DFT results

DFT (PBEsol) run on BaZn₂As₂ in P3̄m1, ε_biax = -1% in the (0001) plane finished: calculated band gap = 0.22 eV; vs expt.: unstrained BaZn2As2 (tetragonal ThCr2Si2-type (beta), I4/mmm): band gap = 0.23 eV (ceramic, four-probe dc conductivity)
r2SCAN+D3(BJ) run on CaS2C2O6F6 in R-3, +2.4% biaxial strain in the (0001) plane (remark: doubtful) finished: hole mass (harmonic mean over directions) = 6.636 m_e
HSE06 hybrid DFT run on SrTi3O7 in P21/m, +1% uniaxial strain along [100] finished: calculated band gap = 4.01 eV
PET-OMat-S (machine-learned potential) run on SmIr₃B in Pm3̄m, ε_biax = -1.5% in the (001) plane finished: volume = 15.2 Å³ per atom
PET-OMat-S (machine-learned potential) run on K2UF6 in P-62m finished: volume = 16.1 Å³ per atom; vs expt.: volume = 15.49 Å³/atom (diffraction)
r2SCAN meta-GGA run on La₂Te₃ in Fddd finished: hole mass (harmonic mean over directions) = 0.597 m_e
DFT (PBEsol) run on ZrNbCoSi₂ in I4̄m2 finished: bulk modulus = 168 GPa
DFT (PBEsol) run on MnFePtNi in P4mm, P = 12 GPa (remark: not the ground state; doubtful: the cell's symmetry or starting geometry may have kept it from a lower structure) finished: density of states within about 0.2 eV of the Fermi level = 1.344 states/eV per atom, mean Fermi velocity = 2.156 10⁵ m/s, spin polarisation near the Fermi level = 14.31 %, largest spin moment on one atom = 2.270 μB
r2SCAN meta-GGA run on In₂WO₆ in I4̄2m finished: calculated smallest direct gap = 2.943 eV
DFT (PBEsol) run on Zr₄VCrN₆ in C2/m finished: volume = 10.9 Å³ per atom
AM05 run on La₄ScSbSe₂ in P2/m (remark: doubtful: it includes the strain energy of another functional's geometry) finished: formation energy = -1.05 eV per atom
WC run on HfZrNiCo in F4̄3m, using the HfZrRuCo cell parameters finished: magnetic moment = 0.12 μB per atom
r2SCAN meta-GGA run on Co₄As₄Te₃Se in R3 (remark: doubtful: two programs disagree under PBEsol) finished: electron effective mass = 1.63 electron masses
DFT-LDA run on LiF2H in R-3m finished: electron effective mass = 0.75 electron masses
r2SCAN meta-GGA run on FeCo4Ni2Pd in Pm finished: density of states within about 0.2 eV of the Fermi level = 0.818 states/eV per atom, spin polarisation near the Fermi level = -65.91 %, largest spin moment on one atom = 3.011 μB
r2SCAN meta-GGA run on MoTa₂Nb₄ in C2/m, P = 9 GPa finished: density of states within about 0.2 eV of the Fermi level = 1.044 states/eV per atom
B3PW91 run on ZnTe in Pnma finished: calculated band gap = 2.15 eV; vs expt.: ZnTe (phase not stated): band gap = 2.26 eV (300 K, direct; zincblende and wurtzite not distinguished)
r2SCAN meta-GGA run on Mg₅Co₆Al in Immm finished: volume = 14.3 Å³ per atom
r2SCAN meta-GGA run on Pd5Ag2S in I4mm (remark: without LO-TO splitting) finished: highest zone-center phonon = 341 cm⁻¹
r2SCANh run on C₄H₁₆Cl₆N₂Pt in Immm finished: calculated smallest direct gap = 3.416 eV
GFN1-xTB (tight binding) run on Cu7Cd in Fm-3m, +1.5% uniaxial strain along [001] finished: energy relative to the unstrained cell = -0.147 meV/atom, uniaxial stress, positive in tension = -0.025 GPa
r2SCAN+SOC run on MoAg₄ in I4/mmm (remark: doubtful: it includes the strain energy of another functional's geometry) finished: formation energy = 0.26 eV per atom
TASK run on InAl₃Se₄ in P6₃mc finished: hole mass (harmonic mean over directions) = 0.632 m_e, median energy of the optical transitions = 6.537 eV
rev-vdW-DF2 run on SnSSe in P63mc, +2% biaxial strain in the (0001) plane finished: lowest optical phonon at the zone centre (negative if imaginary) = 24.69 cm⁻¹